Calculated properties

- RbYS$_{2}$ (rubidium yttrium sulfide) [R$\bar{3}$m], (11$\bar{2}$0)-plane biaxial strain: +2%: GW (G0W0 from PBE) calculated band gap 3.83 eV; vs lab value: RbYS2 (R-3m): band gap 4.04 eV (doped, band edge in photoluminescence excitation)
- LuTiSi (lutetium titanium silicide) [P4/nmm]: DFT-r2SCAN calculated band gap 0.00 eV
- CuS (copper sulfide) [P6$_{3}$mc]: DFT-PBEsol calculated band gap 0.00 eV
- GeS, 2D form, under an in-plane biaxial strain of +1.5%: DFT-PBE (remark: doubtful: it relaxed to a cell whose proportions differ from the given one's by over 8%) calculated band gap 1.87 eV
- NiAlF$_{5}$ (nickel aluminum fluoride) [C2/m], (001)-plane biaxial strain: +1.6%: DFT-HSE06 calculated band gap 5.89 eV
- ordered Cd$_{0.5}$Zn$_{0.5}$Te [P3m1], +1.6% uniaxial strain parallel to [1$\bar{1}$00]: GLLB-SC calculated band gap 1.36 eV
- ordered Ge$_{0.1875}$Si$_{0.8125}$ [Cm], +1% uniaxial strain parallel to [100]: rev-vdW-DF2 calculated band gap 0.47 eV
- β-SiBr$_{4}$: r²SCAN+D3(BJ) calculated band gap 4.66 eV
- CuAu$_{2}$TeS$_{3}$I [Cm]: rSCAN calculated band gap 0.73 eV
- CuCrO$_{2}$ (copper chromium oxide) [C2/m]: DFT-PBE calculated band gap 1.32 eV; vs lab value: CuCrO2 (R-3m): band gap 3.2 eV
- NiGaAs (nickel gallium arsenide) [F$\bar{4}$3m], at the lattice parameters of NiSiAs: DFT-PBE calculated band gap 0.00 eV
- SrMg$_{2}$N$_{2}$ (strontium magnesium nitride) [P4mm]: B3LYP calculated band gap 2.65 eV
- HgBr$_{2}$ (mercury bromide) [P4$_{2}$/nmc]: GW (G0W0 from PBE) calculated band gap 2.38 eV; vs lab value: HgBr2 (Cmc21): band gap 3.6 eV
- Bi$_{2}$Se$_{3}$ (bismuth selenide) [Pnma]: DFT (LDA) calculated band gap 0.81 eV; vs lab value: Bi2Se3 (phase not stated): band gap 0.3 eV (bulk, approximate)
- CaSnHfTiO$_{6}$ [F$\bar{4}$3m], at the lattice parameters of SrSnHfTiO$_{6}$: LAK calculated band gap 2.88 eV
- HfVO$_{4}$ (hafnium vanadium oxide) [Pmn2$_{1}$]: DFT-PBE calculated band gap 0.00 eV